| Crystal | Symmetry | Theory | Result | experimental value |
|---|---|---|---|---|
| Au2Fe3 | I4/mmm, #139 | r2SCAN | net magnetization 1.75 μ_B/atom | - |
| BaCaH4 | P4/nmm, #129 | HSEsol | calculated lowest direct bandgap 2.76 eV; ρ 3.28 g cm⁻³; energy above the convex hull of competing phases 28 meV atom⁻¹ | - |
| Mn13Si3 | P4mm, #99 | r2SCAN | atomic volume 12.5 Å³/atom | - |
| zirconium diarsenide | P-3m1, #164 | r2SCAN | atomic volume 22.7 Å³/atom | ZrAs2 (Pnma): volume = 18.87 Å³/atom (diffraction) |